First-principles data

We ran DFT (r2SCAN) on CePt₃Si [P4mm, #99] (remark: the magnetic order is undecided) and found that its net magnetization is 0.00 μB per atom.
When NiPdGe [P-62m] (spin-orbit: if heavy) is calculated with isotropic Eliashberg theory in r2SCAN, the r2SCAN superconducting transition temperature from isotropic Eliashberg theory including any spin-orbit correction is 0.0 K.
We ran HSE06 with spin-orbit coupling where it matters, at 300 K on TlTbCl4 [C2/c] (remark: without spin-orbit coupling) and found that its electron density-of-states effective mass (HSE06) is 3.62 mₑ.
When ZnCoTe₃O₈ [C2, #5] is calculated with r2SCAN+U, the enthalpy of formation is -1.31 eV/atom.
When Nd₅CoTe₂ [Pbam, #55] is calculated with r2SCAN+DMFT at 600 K with a fixed double counting, paramagnetic, with an assumed rate for phonons (remark: with mostly assumed scattering), the electrical resistivity at 600 K from dynamical mean-field theory is 116 μΩ-cm and the thermoelectric power calculated within DMFT at 600 K is -2.7 μV K⁻¹.
We ran DFT (r2SCAN) on Th₂IrAu [R3̄m, #166] and found that its G is 12 GPa and its elastic modulus is 36 GPa.
We ran hybrid DFT (HSE06) on LiCaAs [Pnma, #62] and found that its calculated minimum direct band gap is 1.80 eV and its calculated band gap in the presence of spin-orbit coupling is 1.74 eV.
When calcium-ferrite-type CaGa₂O₄ [Pnma, #62] is calculated with DFT (r2SCAN), the density is 5.61 g cm⁻³, the energy relative to competing phases is 0 meV atom⁻¹ and the crystal binding energy relative to isolated atoms is 5.16 eV/atom.
When Ga4GeSb2Te [I-42m] is calculated with AMSET without the carriers' screening of phonons (r2SCAN's bands fitted to HSE06's, with spin-orbit coupling), the AMSET power factor S²σ at optimal hole doping at 600 K is 38.4 μW/(cm K²), the Seebeck coefficient calculated with AMSET at 600 K and a hole concentration of 10¹⁹ cm⁻³ is 320 μV K⁻¹, the peak p-type ZT at 600 K with an assumed lattice thermal conductivity is 1.12, the 1/τ_POP (holes, pure crystal, 600 K) is 20.0 per ps, the fraction of hole scattering due to polar phonons in the pure crystal at 600 K is 81 % and the best-to-worst-axis S²σ ratio at 600 K from AMSET, at the hole concentration that maximises the best-axis S²σ is 1.1.
When Y₃HfN₄ [Cmmm, #65] is calculated with DFT (r2SCAN), the volume per atom is 13.7 Å³/atom.
When Sc₃ZrCu₂ [P4/mmm, #123] is calculated with DFT (r2SCAN), the volume per atom is 19.2 Å³/atom.
When MgCN₂ [R3̄m, #166] (temperature: 300) is calculated with Boltzmann equation in r2SCAN, the directionally averaged lattice thermal conductivity κL at 300 K from the r2SCAN phonon BTE is 24.88 W/(m K), the lattice thermal conductivity along the least conductive direction at 300 K (BTE, r2SCAN) is 23.19 W/(m K), the max/min LTC anisotropy at 300 K (DFT-r2SCAN + BTE) is 1.22, the mean ratio of phonon line width to phonon frequency at 300 K (DFT-BTE, r2SCAN) is 1.11 % and the ratio of coherence conductivity κc to total lattice thermal conductivity κL at 300 K (BTE with the r2SCAN functional) is 0.99 %.
Measurements on Cs2Ga6Ge3Te14 (P-3m1) find a volume of 33.63 Å³/atom (293 K, diffraction). When Cs₂Ga₆Ge₃Te₁₄ [P3̄m1, #164] is calculated with r2SCAN+rVV10, the volume per atom is 33.9 Å³/atom.
When Mn₂Ga₂Ge [C2/m, #12] is calculated with DFT (r2SCAN), the volume per atom is 15.8 Å³/atom.
We ran DFT (r2SCAN) on the (110) surface of InGaO2 [Ima2] and found that its surface formation energy is 0.50 J/m2.
When MnTi₂S₆ [C2/m, #12] is calculated with hybrid DFT (HSE06), the calculated band-gap energy is 0.63 eV.
When Bi₄CdSe₇ [P2₁/m, #11] (temperature: 900, bands: hse06, carriers: electrons, doping: 19) is calculated with AMSET without the carriers' screening of phonons (r2SCAN's bands fitted to HSE06's, with spin-orbit coupling), the n-type Seebeck coefficient S (10¹⁹ cm⁻³, 900 K, AMSET) is -285 μV K⁻¹, the peak n-type thermoelectric power factor S²σ at 900 K from AMSET is 5.0 μW/(cm K²), the AMSET-calculated best-axis power factor (PF) at 900 K, maximized over electron concentration is 11.4 μW/(cm K²), the thermoelectric power factor (PF) anisotropy ratio, best/worst axis, with electron doping optimised for the best axis (AMSET, T = 900 K) is 23.0 and the zT_max (n-type, 900 K, assumed κ_lat) is 0.37.
We ran Boltzmann equation in r2SCAN on ZnSiAsP [I2₁2₁2₁, #24] and found that its ratio of coherence conductivity κc to total lattice thermal conductivity κL at 300 K (BTE with the r2SCAN functional) is 0.41 %, its max/min LTC anisotropy at 300 K (DFT-r2SCAN + BTE) is 1.08, its lattice thermal conductivity along the least conductive direction at 300 K (BTE, r2SCAN) is 19.06 W/(m K), its r2SCAN average phonon linewidth-to-frequency ratio at 300 K is 0.7 % and its directionally averaged lattice thermal conductivity κL at 300 K from the r2SCAN phonon BTE is 19.93 W/(m K).
When the (110) surface of Mg₂Te₃O₈ [C2/c, #15] is calculated with DFT (r2SCAN), the surface formation energy is 0.47 J/m2.
When Cu₂CdSiSe₄ [I4̄2m, #121] (temperature: 300) is calculated with Boltzmann equation in r2SCAN, the directionally averaged lattice thermal conductivity κL at 300 K from the r2SCAN phonon BTE is 3.37 W/(m K), the lattice thermal conductivity along the least conductive direction at 300 K (BTE, r2SCAN) is 3.07 W/(m K), the max/min LTC anisotropy at 300 K (DFT-r2SCAN + BTE) is 1.15, the mean ratio of phonon line width to phonon frequency at 300 K (DFT-BTE, r2SCAN) is 3.70 % and the ratio of coherence conductivity κc to total lattice thermal conductivity κL at 300 K (BTE with the r2SCAN functional) is 3.42 %.
When LiZnGaSe3 [Cm] is calculated with hybrid DFT (HSE06), the calculated band-gap energy is 2.48 eV.
We ran hybrid DFT (HSE06) on Ca₄Co₃C₅ [P1̄, #2] and found that its calculated band-gap energy is 0.27 eV.
When Ga₄SiSb₂Te [I4̄2m, #121] is calculated with r2SCAN+rVV10, the lattice thermal conductivity κa at 300 K from r2SCAN BTE calculations is 13.93 W/(m K), the κph(300 K) parallel to b from the Peierls–Boltzmann equation at the r²SCAN level is 13.93 W/(m K), the lattice thermal conductivity along the c axis at 300 K (BTE, r2SCAN) is 11.93 W/(m K), the phonon mean free path at 50% cumulative lattice thermal conductivity at 300 K (BTE, r2SCAN) is 128.5 nm, the lattice contribution to the thermal conductivity at 300 K (directional average, single isotope per element, r2SCAN + BTE) is 13.60 W/(m K) and the Γ_4ph/Γ_total of heat-carrying phonons at 300 K (r2SCAN, BTE) is 11.9 %.
When Nd₅GeSe₄ [I4/m, #87] is calculated with DFT (r2SCAN) (remark: 4f moments left out), the net magnetization is 0.00 μB per atom.
When Rh₂TiGe [I4/mmm, #139] is calculated with DFT (r2SCAN), the G is 79 GPa and the elastic modulus is 211 GPa.
We ran DFT (r2SCAN) on the (010) surface of RuIr₂ [Immm, #71] and found that its surface formation energy is 3.23 J/m2.
When Ga₄SnSb₂Te [I4̄, #82] (temperature: 300) is calculated with Boltzmann equation in r2SCAN+rVV10, the direction-averaged lattice thermal conductivity κL at 300 K from dispersion-corrected r2SCAN is 12.95 W/(m K), the lattice thermal conductivity along the least conductive direction at 300 K (BTE, r2SCAN) is 12.50 W/(m K), the max/min LTC anisotropy at 300 K (DFT-r2SCAN + BTE) is 1.05, the mean ratio of phonon line width to phonon frequency at 300 K (DFT-BTE, r2SCAN) is 0.80 % and the ratio of coherence conductivity κc to total lattice thermal conductivity κL at 300 K (BTE with the r2SCAN functional) is 1.00 %.
We ran hybrid DFT (HSE06) on AgCd2InS4 [Pmn21] and found that its calculated band-gap energy is 1.87 eV.
When Cd2SnSe4 [I-4] is calculated with PBEsol, with HSE06's band energies, the acoustic-phonon share of the inverse hole mobility 1/μh (nearest 5%) is 5 %, the hole momentum relaxation time is 27 fs, the μh along c (tetragonal, trigonal or hexagonal) is 49 cm² V⁻¹ s⁻¹, the full-matrix-element hole mobility along the axis where it is largest is 76 cm² V⁻¹ s⁻¹, the p-type Seebeck coefficient magnitude predicted by that model for 10¹⁸ carriers/cm³ is 420 μV K⁻¹ and the valence-band DOS mass m*_DOS based on HSE06 band energies is 0.56 mₑ.
When MgGa₂GeN₄ [I4̄, #82] is calculated with DFT (r2SCAN), the density is 5.27 g cm⁻³, the energy relative to competing phases is 41 meV atom⁻¹ and the crystal binding energy relative to isolated atoms is 4.46 eV/atom.
Measurements on LiInS2 (Pna21) find a thermal conductivity of 0.076 W/(cm K). When orthorhombic LiInS₂ (temperature: 300) is calculated with Boltzmann equation in the hybrid HSE06, the average κL at 300 K (HSE06, BTE) is 6.63 W/(m K), the smallest principal value of the HSE06 BTE lattice thermal conductivity tensor at 300 K is 6.06 W/(m K), the ratio of largest to smallest principal lattice thermal conductivity at 300 K from the phonon Boltzmann equation at the HSE06 level is 1.24, the HSE06-BTE average phonon linewidth normalized by frequency at 300 K is 1.18 % and the wave-like tunneling fraction of κL at 300 K from the Boltzmann transport equation with HSE06 is 1.62 %.
We ran G0W0 from r2SCAN on ordered Ge₀.₂₅Si₀.₇₅ [P4̄m2, #115] and found that its hole Fermi-surface complexity factor from one-shot GW is 1.7, its minimum directional hole effective mass (G₀W₀) is 0.36 mₑ, its hole mass mh at the G_0W_0 level (max. over directions) is 0.40 mₑ, its assured hole complexity factor (G0W0) is 1.7 and its assured DOS mass md* for holes from G₀W₀ is 0.54 mₑ.